Calculated properties

Calculations on Br3 Cl1 I2 Rb2 Zr1 (Fmm2) with HSE06 yield a calculated E_gap of 3.3 eV. Calculations on C1 N1 Nb1 Ti1 (P-6m2) with HSE12s yield a calculated E_gap of 0.0 eV. Calculations on Br4 Cl2 Rb2 Zr1 (C2/m) (+2% uniaxial strain parallel to [010]) with PBEsol yield a calculated E_gap of 2.9 eV. Calculations on chalcopyrite ZnSnP2 (I-42d) (-3% uniaxial strain along [110]) with GLLB-SC yield a calculated E_gap of 1.4 eV. In the lab, unstrained ZnSnP2 (I-42d) shows a band gap of 1.69 eV (295 K, band-to-band photoluminescence). Calculations on As1 Mg1 P1 Sn1 (I212121) with HSE12 yield a calculated E_gap of 1.9 eV. Calculations on Br5 Cl1 Na2 Ru1 (I4mm) with r2SCAN yield a calculated E_gap of 0.4 eV. With SOGGA11, we obtain for Al2 Cu2 Y1 Zr1 (P-6m2) (lattice parameters set to YZrCu2Ga2 values) a calculated E_gap of 0.0 eV. Calculations on Al2 La2 S3 Se1 (Cm) with DD-r2SCANH yield a calculated E_gap of 0.8 eV. Calculations on Na2BeGeSe3S (P1) (+1.5% biaxial strain in the (001) plane, other dimensions held) with r2SCAN yield a calculated E_gap of 2.6 eV. Calculations on Cu2 Hg1 O2 Se2 Sr2 (I4/mmm) with HISS yield a calculated E_gap of 0.0 eV. Calculations on Nb2 W1 Zr1 (P4/mmm) with HISS yield a calculated E_gap of 0.0 eV. Calculations on Al2CO (aluminum monoxycarbide) (R-3m) (12 GPa) with HSE06 yield a calculated E_gap of 2.0 eV.